Crystal & Symmetry & Case & Method & Remark & Result & experiment \\
\hline
Mg2ZnSTe2 & Imm2 & - & HSE & - & enthalpy of formation -0.97 eV/atom & - \\
tetragonal BaSr₂SnC (barium strontium tin carbide) & No. 123 & - & LAK & - & DOS within ~0.2 eV of EF 0.770 states/eV per atom & - \\
orthorhombic SrSnO₃ (strontium tin oxide) & No. 74 & - & GGA-PBEsol & without LO-TO splitting & top zone-centre optical mode 729 cm^-1 & - \\
VPd5 & Cmmm & - & PET-OMat-S (machine-learned potential) & - & enthalpy of formation -0.23 eV/atom & - \\
orthorhombic KAgO₂ (potassium silver oxide) & No. 47 & - & GGA-PBEsol & - & lowest zone-centre optic mode frequency (negative when imaginary) 90.81 cm^-1 & - \\
tetragonal intermetallic TiTaRu₄Al₂ & No. 123 & - & GAM & - & enthalpy of formation -0.73 eV/atom & - \\
tetragonal ordered Ga₀.₆Al₀.₄N & No. 119 & pressurized to 6 GPa & GGA-PBEsol & - & calculated electronic band gap 2.65 eV & Ga0.6Al0.4N (alloy, wurtzite, P63mc): band gap 4.22 eV (film, 295 K, optical transmission) \\
face-centered cubic Ag & - & +3% biaxial strain parallel to (111) & EAM (force field) & - & strain energy Es 16.23 meV/atom; mean in-plane stress σ∥ (positive = tensile) 4.647 GPa & - \\
tetragonal PtS & - & - & LAK & - & volume per atom 19.3 Å3/atom & volume 18.36 Å³/atom (diffraction) \\
Ta2HfW3 & Cmmm & - & SOGGA11 & - & volume per atom 17.7 Å3/atom & - \\
tetragonal intermetallic AgCu₂ & No. 139 & - & r2SCAN+rVV10 & doubtful & ⟨vF⟩ 10.11 10⁵ m/s & - \\
orthorhombic BeHgZnTe₃ (beryllium mercury zinc telluride) & No. 44 & - & r²SCAN & - & volume per atom 28.6 Å3/atom & - \\